We ran optB88-vdW on a neutral vacancy on the Ag sublattice (next to 3 S and 1 Se) in Ag2TeS2Se [Cc, no. 9] (48-atom cell) and found that its computed widest band gap in the vicinity of the Fermi level is 1.250 eV and its computed energy of the lowest unoccupied state relative to the highest occupied state is 0.000 eV.

When substitutional Nb on the Mn site in MnCl2Br2 [P-1, no. 2] (1 in 6) is calculated with HSE06 hybrid DFT, the computed widest band gap in the vicinity of the Fermi level is 1.066 eV, the computed energy of the lowest unoccupied state relative to the highest occupied state is 1.066 eV, the net μ_spin per cell is 16 Bohr magnetons and the largest local spin magnetic moment μ_spin is 4.046 Bohr magnetons.

Measurements on AlAgSe2 (I-42d) find a band gap of 2.55 eV. When AlAgSe2 [P-4m2, no. 115] is calculated with DD-r²SCANH, the computed widest band gap in the vicinity of the Fermi level is 2.266 eV and the computed energy of the lowest unoccupied state relative to the highest occupied state is 2.266 eV.

When CaCoAsO4F [C2/c] is calculated with TPSSh, the computed widest band gap in the vicinity of the Fermi level is 3.173 eV, the computed energy of the lowest unoccupied state relative to the highest occupied state is 3.173 eV and the largest local spin magnetic moment μ_spin is 2.707 Bohr magnetons.

When substitutional Li on the Be site in Be2NaRb3F8 [P-3m1, no. 164] (12.5% Li) is calculated with r2SCAN meta-GGA, the computed widest band gap in the vicinity of the Fermi level is 6.502 eV and the computed energy of the lowest unoccupied state relative to the highest occupied state is 0.638 eV.

We ran GW (G0W0 from PBEsol) on InSc2YN4 [Cmmm, no. 65] and found that its computed widest band gap in the vicinity of the Fermi level is 1.653 eV and its computed energy of the lowest unoccupied state relative to the highest occupied state is 1.653 eV.

When substitutional In on the Al site (3-fold site) in Al3YC3 [P63/mmc, no. 194] (1 in 18) is calculated with HSE06 hybrid DFT, the computed widest band gap in the vicinity of the Fermi level is 0.688 eV and the computed energy of the lowest unoccupied state relative to the highest occupied state is 0.688 eV.

We ran evGW0@r²SCAN on As substituting for N in RuCd2C6N6 [P-31m] (16.7% As) and found that its computed widest band gap in the vicinity of the Fermi level is 4.556 eV and its computed energy of the lowest unoccupied state relative to the highest occupied state is 4.556 eV.

We ran HSE06 hybrid DFT on substitutional Rb on the Cs site in CuCeCsS3 [Cmcm, no. 63] (16.7% Rb) and found that its computed widest band gap in the vicinity of the Fermi level is 1.904 eV and its computed energy of the lowest unoccupied state relative to the highest occupied state is 1.904 eV.

We ran DD-RSH-CAM on cubic double perovskite TaAlSr2O6 and found that its computed widest band gap in the vicinity of the Fermi level is 6.700 eV and its computed energy of the lowest unoccupied state relative to the highest occupied state is 6.700 eV.

When substitutional Si on the N site (site 6 of 8) in ZnN6 [C2, no. 5] (1 in 48) is calculated with BLYP (remark: doubtful), the computed widest band gap in the vicinity of the Fermi level is 1.642 eV.

We ran GW (G0W0 from PBE) on a neutral Ca interstitial in CaGeO3 [C2/c] (40-atom cell) and found that its computed widest band gap in the vicinity of the Fermi level is 4.426 eV and its computed energy of the lowest unoccupied state relative to the highest occupied state is 4.426 eV.

When Nb8AsP7 [P1, no. 1] is calculated with HSE06 hybrid DFT, the computed widest band gap in the vicinity of the Fermi level is 0.221 eV and the computed energy of the lowest unoccupied state relative to the highest occupied state is 0.221 eV.

Measurements on undoped ZnS (2H, P63mc) find a band gap of 3.91 eV (2 K, gap at Gamma). When Ru substituting for Zn in wurtzite ZnS [P63mc] (1 in 18) is calculated with EV93 (remark: doubtful: a missing or small moment may come from starting with too little spin, or none), the computed widest band gap in the vicinity of the Fermi level is 0.696 eV and the computed energy of the lowest unoccupied state relative to the highest occupied state is 0.000 eV.

We ran HSE12 on Tl3FrI4 [Cmmm, no. 65] and found that its computed widest band gap in the vicinity of the Fermi level is 3.453 eV and its computed energy of the lowest unoccupied state relative to the highest occupied state is 3.453 eV.

We ran r²SCAN0 on Au3CsS2 [P-3m1, no. 164] and found that its computed widest band gap in the vicinity of the Fermi level is 3.852 eV and its computed energy of the lowest unoccupied state relative to the highest occupied state is 3.852 eV.

We ran vdW-DF2 on substitutional Zn on the Al site in AlLuB2O6 [R-3, no. 148] (1 in 4) and found that its computed widest band gap in the vicinity of the Fermi level is 5.476 eV and its computed energy of the lowest unoccupied state relative to the highest occupied state is 0.000 eV.

We ran r²SCANh on SnGe5Si8 [Imm2, no. 44] and found that its computed widest band gap in the vicinity of the Fermi level is 0.672 eV and its computed energy of the lowest unoccupied state relative to the highest occupied state is 0.672 eV.

We ran HSE06 hybrid DFT on substitutional Sb on the Cd site (site 2 of 2) in Zn2Cd3Mg3Se8 [P-4, no. 81] (1 in 6) (remark: doubtful) and found that its computed widest band gap in the vicinity of the Fermi level is 0.660 eV, its net μ_spin per cell is 0.250 Bohr magnetons and its largest local spin magnetic moment μ_spin is 0.104 Bohr magnetons.

We ran DD-RSH-CAM on substitutional Cu on the Mn site (9-fold site) in Mn2Ca2O2SSe [P1, no. 1] (1 in 8) (remark: doubtful) and found that its computed widest band gap in the vicinity of the Fermi level is 3.196 eV.

As measured, CdS (F-43m) has a band gap of 2.41 eV (cubic). When zinc-blende CdS [F-43m] is calculated with DFT-LDA, the computed widest band gap in the vicinity of the Fermi level is 0.835 eV and the computed energy of the lowest unoccupied state relative to the highest occupied state is 0.835 eV.

We ran HSE06 hybrid DFT on Si7Ge2Sn5 [Cm, no. 8] and found that its computed widest band gap in the vicinity of the Fermi level is 0.346 eV and its computed energy of the lowest unoccupied state relative to the highest occupied state is 0.346 eV.

Measurements on undoped Se (P3121) find a band gap of 1.8 eV (0 K). When a substitutional Mg impurity in gray Se (1.85% Mg) is calculated with HSE06 hybrid DFT, the computed widest band gap in the vicinity of the Fermi level is 1.419 eV and the computed energy of the lowest unoccupied state relative to the highest occupied state is 1.419 eV.

When Zn4BeSe3Te2 [Imm2, no. 44] is calculated with HSE06 hybrid DFT, the computed widest band gap in the vicinity of the Fermi level is 2.132 eV and the computed energy of the lowest unoccupied state relative to the highest occupied state is 2.132 eV.